DFT results

When an ultrathin sheet of ordered MoSe$_{0.5}$S$_{1.5}$ (in-plane ε$_{xx}$ = ε$_{yy}$ = -1.6%) is calculated with r²SCAN, the calculated band-gap energy is 1.9 eV.
We ran LAK on CdMgSSe (No. 25) (+1% [010] uniaxial strain, lateral dimensions fixed) and found that its calculated band-gap energy is 2.5 eV.
We ran GGA-PBE on zinc-blende AlP (F-43m) (+1.6% biaxial strain in the (001) plane) and found that its calculated band-gap energy is 1.5 eV. Measurements on unstrained AlP (zincblende, F-43m) find a band gap of 2.41 eV (300 K, indirect).
When La$_2$Pt$_2$O$_7$ (lanthanum platinum oxide) (No. 227) is calculated with HSE06@PBE, the calculated band-gap energy is 2.5 eV.
We ran LDA on Sr$_3$MgPtO$_6$ (strontium magnesium platinum oxide) (No. 167) (uniaxial strain ∥ [1$\bar{1}$00]: +1.6%) and found that its calculated band-gap energy is 2.7 eV.
When AgCs$_4$LiO$_8$V$_2$ (No. 8) is calculated with AM05, the calculated band-gap energy is 3.2 eV.
When hexagonal La$_2$O$_3$ is calculated with HSE06, the calculated band-gap energy is 5.3 eV. Measurements on it find a band gap of 6.0 eV (approximate).
When Ba$_4$BiSb (barium bismuth antimonide) (No. 107) ((001) biaxial strain, ε = -3%) is calculated with AM05, the calculated band-gap energy is 0.0 eV.
We ran PW91 on ordered CdSe$_{0.25}$Te$_{0.75}$ (No. 8) ((100) biaxial strain, ε = +2.4%) and found that its calculated band-gap energy is 0.4 eV.
When Li2TaNbO6 (R3) (-1.5% biaxial strain in the (0001) plane) is calculated with GLLB-SC, the calculated band-gap energy is 6.7 eV.
We ran GGA-PBEsol on Se3MoO12 (P4mm) and found that its calculated band-gap energy is 0.0 eV.
We ran RPBE on ordered CdS$_{0.25}$Se$_{0.75}$ (No. 8) and found that its calculated band-gap energy is 0.8 eV.
When AuSbTe$_2$ (No. 160) ((11$\bar{2}$0)-plane biaxial strain: -4.5%, cell clamped out of plane) is calculated with GGA-PBE, the calculated band-gap energy is 0.0 eV.
We ran LDA on CuSn$_3$O$_4$ (copper tin oxide) (No. 99) ((001) biaxial strain, ε = +3%) and found that its calculated band-gap energy is 0.0 eV.
When HfZr$_2$TiO$_8$ (hafnium zirconium titanium oxide) (No. 121) (uniaxial strain ∥ [100]: -1.5%) is calculated with mBJ, the calculated band-gap energy is 4.4 eV.
When KLiSe (potassium lithium selenide) (No. 129) is calculated with r²SCAN+D3(BJ), the calculated band-gap energy is 3.4 eV.
When ScInGa2O6 (R3) (+2.25% biaxial strain in the (0001) plane) is calculated with r²SCAN, the calculated band-gap energy is 3.1 eV.
When GdB6 (Pm-3m) is calculated with r²SCAN, the calculated band-gap energy is 0.0 eV.
We ran GGA-PBE on ordered Hf$_{0.4}$Ti$_{0.6}$N (No. 12) ((001) biaxial strain, ε = -2.4%) and found that its calculated band-gap energy is 0.0 eV.
When GeZr2SiO8 (Cmm2) (on the lattice of HfZr2SiO8) is calculated with HSEsol, the calculated band-gap energy is 3.6 eV.
We ran PBE+D3(BJ) on Cd$_2$HgS$_2$Se (No. 156) and found that its calculated band-gap energy is 0.2 eV.
When C14 Mn$_2$Ti ((0001)-plane biaxial strain: +2%, cell clamped out of plane) is calculated with revPBE, the calculated band-gap energy is 0.0 eV.
We ran HSE06+D3(BJ)-ATM on In2AlGaSb3As (Cm) and found that its calculated band-gap energy is 0.7 eV.
We ran HSE06@PBE on ordered Cd$_{0.75}$Zn$_{0.25}$Se (No. 156) ([11$\bar{2}$0]–[1$\bar{1}$00] shear strain: +1.5%) and found that its calculated band-gap energy is 1.3 eV.
When rutile TiO2 (P42/mnm) (+1.5% uniaxial strain along [001], other dimensions held) is calculated with HSE06, the calculated band-gap energy is 3.4 eV. Experiment gives unstrained TiO2 (rutile, P42/mnm) a band gap of 3.0 eV.
When gamma-F$_2$Sn (No. 92) is calculated with LAK, the calculated band-gap energy is 3.6 eV.
When GaAl$_2$Sb$_3$ (gallium aluminum antimonide) (No. 44) is calculated with HSE06, the calculated band-gap energy is 1.6 eV.
We ran GW (G0W0@PBE) on rutile GeO$_2$ and found that its calculated band-gap energy is 3.6 eV. As measured, GeO2 (P42/mnm) has a band gap of 4.6 eV (rutile).
When AlAs (P63mc) (on the lattice of AlP) is calculated with HSE06, the calculated band-gap energy is 2.4 eV. Experiment gives unstrained AlAs (F-43m) a band gap of 2.16 eV.
When PbSiCSn (R3m) is calculated with LDA, the calculated band-gap energy is 0.0 eV.
When intermetallic CsAu (No. 221) (uniaxial strain ∥ [111]: -1.5%) is calculated with r²SCAN, the calculated band-gap energy is 1.2 eV. When unstrained CsAu (Pm-3m) is measured, the optical gap is 2.6 eV (optical absorption).
We ran B3LYP on Pb$_3$ZrTi$_2$O$_9$ (lead zirconium titanium oxide) (No. 99) ((001)-plane biaxial strain: +2.25%, cell clamped out of plane) and found that its calculated band-gap energy is 3.5 eV.